Calculated properties

According to BEEF-vdW, orthorhombic TaCoNi in Cmcm, no. 63 has a density of states within about 0.2 eV of the Fermi energy of 0.775 states/eV per atom.
According to r²SCAN, V6Zn2N in P4/mmm has a density of states within about 0.2 eV of the Fermi energy of 0.803 states/eV per atom.
According to PBEsol, tetragonal Zr₂CrAu in P4/mmm, no. 123 (using the Zr₂MoAu cell parameters) has a density of states within about 0.2 eV of the Fermi energy of 0.995 states/eV per atom and a mean Fermi velocity ⟨v_F⟩ of 3.123 10⁵ m/s.
At the r²SCAN level, Cs3Hg3P2 in R-3m shows a density of states within about 0.2 eV of the Fermi energy of 0.853 states/eV per atom.
At the TM level, orthorhombic ScAuGa in Imm2, no. 44 shows a density of states within about 0.2 eV of the Fermi energy of 0.407 states/eV per atom.
According to r²SCAN, cubic Co₇Sn in Fm3̄m, no. 225 (using the Rh₇Sn cell parameters) has a density of states within about 0.2 eV of the Fermi energy of 0.872 states/eV per atom, a DOS spin polarization near E_F of -67.88 % and a largest single-site spin moment (m_max) of 2.003 μB.
According to OFR2, monoclinic Ca₂CoAlO₆ in C2/m, no. 12 has a density of states within about 0.2 eV of the Fermi energy of 0.468 states/eV per atom, a DOS spin polarization near E_F of -99.02 % and a largest single-site spin moment (m_max) of 1.003 μB.
According to LDA, orthorhombic FeRhNi₄ in Amm2, no. 38 has a density of states within about 0.2 eV of the Fermi energy of 1.104 states/eV per atom, a DOS spin polarization near E_F of -44.16 % and a largest single-site spin moment (m_max) of 2.722 μB.
According to PBEsol, hexagonal Fe₃Sn in P6₃/mmc, no. 194 (+1% [11̄00] uniaxial strain, lateral dimensions fixed) has a density of states within about 0.2 eV of the Fermi energy of 0.664 states/eV per atom, a DOS spin polarization near E_F of -4.73 %, a largest single-site spin moment (m_max) of 2.261 μB, an E_strain of 0.927 meV atom⁻¹ and a uniaxial stress σ (positive in tension) of 2.035 GPa. Experiment gives unstrained Fe3Sn (P63/mmc) an ordered moment of 2.27 μB (single crystal, for Fe, 2 K, SQUID saturation magnetisation per Fe).
At the r²SCAN level, cubic NbPt₃ in Pm3̄m, no. 221 shows a density of states within about 0.2 eV of the Fermi energy of 1.291 states/eV per atom and a mean Fermi velocity ⟨v_F⟩ of 2.614 10⁵ m/s.
At the r²SCAN+SOC level, Pd2CuIn in P4/mmm shows a density of states within about 0.2 eV of the Fermi energy of 0.217 states/eV per atom.
According to rSCAN, tetragonal FePt₆Cd in P4/mmm, no. 123 has a density of states within about 0.2 eV of the Fermi energy of 0.691 states/eV per atom, a DOS spin polarization near E_F of 3.86 % and a largest single-site spin moment (m_max) of 3.468 μB.
According to PBEsol, hexagonal TiS in P6̄m2, no. 187 ((112̄0) plane strained biaxially by +2.4%, remaining dimensions unchanged) has a density of states within about 0.2 eV of the Fermi energy of 0.185 states/eV per atom, a mean Fermi velocity ⟨v_F⟩ of 2.068 10⁵ m/s, an E_strain of 19.37 meV atom⁻¹ and a half-trace of the in-plane stress tensor (compression negative) of 8.640 GPa.
At the PBEsol+SOC level, tetragonal Nb₂MoNi in P4/mmm, no. 123 shows a density of states within about 0.2 eV of the Fermi energy of 1.003 states/eV per atom.
According to PBEsol+SOC, trigonal CaLaPd₂As₂ in P3̄m1, no. 164 has a density of states within about 0.2 eV of the Fermi energy of 0.332 states/eV per atom.
At the rev-vdW-DF2 level, Hf3SSe3Te2 in Cm (-0.8% biaxial strain in the (100) plane) shows a density of states within about 0.2 eV of the Fermi energy of 0.151 states/eV per atom, an E_strain of 0.696 meV atom⁻¹ and a half-trace of the in-plane stress tensor (compression negative) of -0.461 GPa.
According to r²SCAN-L, beta-Nb₂C in P3̄1m, no. 162 (shear strain of +2.25% between the [112̄0] and [11̄00] directions) has a density of states within about 0.2 eV of the Fermi energy of 0.435 states/eV per atom.
According to r²SCAN+SOC, Sc2Cu2Al2InSn in Cmmm (+0.75% biaxial strain in the (100) plane) has a density of states within about 0.2 eV of the Fermi energy of 0.425 states/eV per atom.
According to optB88-vdW, Au2CuZrTe4 in I-42m has a density of states within about 0.2 eV of the Fermi energy of 0.811 states/eV per atom.
At the HSE06 level, Co2FeAl in Fm-3m (+2.4% biaxial strain in the (110) plane) shows a density of states within about 0.2 eV of the Fermi energy of 0.365 states/eV per atom, a DOS spin polarization near E_F of -25.05 % and a largest single-site spin moment (m_max) of 3.175 μB. When CoFe0.5Al0.5 (Pm-3m) is measured, the ordered moment is 2.68 μB (film, 10 nm, for Fe, 300 K, XMCD sum rules).
According to PBEsol, tetragonal SrCuZnGe₂ in I4̄m2, no. 119 has a density of states within about 0.2 eV of the Fermi energy of 0.234 states/eV per atom, a Hill-averaged shear modulus G_H of 45.52 GPa, an E_VRH of 113.2 GPa, an elastic constant C11 of 142.3 GPa, an elastic constant C12 of 27.68 GPa and an elastic constant C13 of 47.25 GPa.
According to SCAN+rVV10, tetragonal V₃NbFe₂ in P4/mmm, no. 123 (remark: doubtful) has a density of states within about 0.2 eV of the Fermi energy of 0.832 states/eV per atom, a DOS spin polarization near E_F of 14.81 % and a largest single-site spin moment (m_max) of 2.002 μB.
According to BEEF-vdW, tetragonal Cs₂CrF₂I₄ in I4/mmm, no. 139 has a density of states within about 0.2 eV of the Fermi energy of 1.087 states/eV per atom, a DOS spin polarization near E_F of 65.19 % and a largest single-site spin moment (m_max) of 2.558 μB.
At the PBEsol level, tetragonal Ca₂MgNi₄Al₃ in P4̄m2, no. 115 ([001] axis strained uniaxially by +0.8%) (remark: doubtful) shows a density of states within about 0.2 eV of the Fermi energy of 0.597 states/eV per atom.